Compound  Space group  experiment  Functional  Remark  Result
Nb2W2S7Se  P3m1  -  r2SCAN+rVV10  doubtful: it includes the strain energy of another functional's geometry  formation energy per atom -1.06 eV atom⁻¹
V2O5  I4/mmm  V2O5 (Pmmn): volume = 12.80 Å³/atom (292 K, diffraction)  r2SCAN+rVV10  -  volume per atom 11.6 Å³ per atom